DFT results

PBE0 run on Ca2ZrO4 (No. 55) finished: net spin moment = 0.00 μ_B/atom
G₀W₀@r²SCAN run on rhombohedral Sb2Te3 (R-3m) finished: calculated Eg^QP (G₀W₀) = 0.46 eV; vs experiment: band gap 0.28 eV
r²SCAN run on Co3Ni (P63/mmc), (0001) surface finished: r2SCAN molecular adsorption energy of H2O = -0.34 eV
r²SCAN+U run on RaSr3Ca4Co4(PO4)8 (No. 1) finished: bulk modulus B = 80 GPa
r²SCAN+rVV10 run on Tl9SbTe6(1 1 4) surface (No. 79) finished: E_surf = 0.38 J m-2
r²SCAN run on Zr3AsO(1 3 0) surface (No. 63) finished: workfunction = 3.45 eV
r²SCAN+U run on LiNiBO3 (No. 15) finished: ρ_calc = 3.69 g/cc, energy above the lowest-energy combination of other phases = 57 meV per atom
r²SCAN run on Ce3Rh4Si4(1 0 7) surface (No. 71) finished: workfunction = 3.67 eV
DD-RSH-CAM run on Ca4Ta2O9 (No. 165) finished: calculated band gap energy Eg from DD-RSH-CAM = 7.98 eV
r²SCAN+rVV10 run on FeC3O3S (No. 2) finished: net spin moment = 0.00 μ_B/atom
HSE06+D3 run on InAsSe (Pnma) finished: ΔEf = -0.36 eV per atom
an optimally tuned hybrid (PBE-based, with a spin-orbit correction) run on stannite Ag2ZnSiS4 finished: calculated difference between the minimum direct gap and the fundamental gap with the optimally tuned hybrid functional = 0.12 eV
HSE06 run on Ga4GeSb2S (I-42m) finished: calculated VBM–CBM gap = 0.77 eV
r²SCAN run on In15SnO24 (No. 148) finished: V/N = 13.2 Å3/atom
r²SCAN run on MnPd5S (P4/mmm), (001) surface finished: workfunction = 5.31 eV
r²SCAN run on Ca5Ga2As6(1 1 0) surface (No. 55) finished: E_surf = 0.72 J m-2
r²SCAN run on body-centered cubic Ta, no spin finished: ΔEf = 0.00 eV per atom
HSE06 run on perovskite BaSnO3 finished: calculated direct gap Eg^dir = 2.95 eV; vs experiment: smallest direct gap 3.1 eV (cubic perovskite, single crystal, optical transmission)
r²SCAN run on Y3Al5O12 garnet finished: surface energy of the most stable (001) termination = 1.569 J m-2
RPA, on RPBE's structures run on Ta5Al3C (P63/mcm), (10-10) surface, sites: 1 finished: ΔE_ads of OH at the RPA level = -1.48 eV
r²SCAN+D4 run on ZrTe5 (No. 63) finished: V/N = 34.4 Å3/atom
HSE06 run on Bi2SeS2 (No. 62) finished: calculated direct gap Eg^dir = 1.61 eV, calculated band gap with SOC = 1.14 eV
r²SCAN run on Sc11Ga20MoO48 (No. 22) finished: elastic shear modulus = 86 GPa, modulus of elasticity = 222 GPa
PBEsol run on TiZn2Ge (P4/mmm), (221) surface finished: E_surf = 1.35 J m-2
r²SCAN+U run on Mg4VO5(3 1 -2) surface (No. 12), on: cation finished: O adsorption energy at a metal or metalloid cation site = -0.78 eV
r²SCAN run on Be36(CAsN)(CN2)35 (Fmm2) finished: ΔEf = -0.51 eV per atom
r²SCAN run on NiGeTeO6 (No. 102) finished: elastic shear modulus = 112 GPa, modulus of elasticity = 287 GPa
r²SCAN run on ZnInGaS4 (I-4) finished: ΔEf = -0.86 eV per atom
the study of adsorption in HSE06+D4 (starting from r²SCAN's structures) run on Sc2Rh3In(11-20) surface (No. 164) finished: HSE06-D4 adsorption energy of CO = -2.29 eV
r²SCAN+rVV10 run on NbRhP (No. 62) finished: V/N = 14.1 Å3/atom
r²SCAN run on Ca3Ru4Ge4 (No. 217) finished: net spin moment = 0.00 μ_B/atom
r²SCAN run on Sr7Au3 (No. 186), neutral strontium vacancy (V(Sr)) finished: ΔM_tot per vacancy = 0.00 μ_B